When Cr2O3 in R-3c is calculated with r2SCAN meta-GGA, the theoretical lowest direct bandgap is 2.66 eV. As measured, Cr2O3 (corundum, R-3c) has a smallest direct gap of 3.2 eV (film, 300 K, UV-Vis-IR absorption).

When tetragonal SrZnO2 in P4/nmm is calculated with r2SCAN meta-GGA, the theoretical lowest direct bandgap is 0.68 eV. Experiment gives SrZnO2 (Pnma) a band gap of 3.95 eV (nanostructure, optical absorption edge).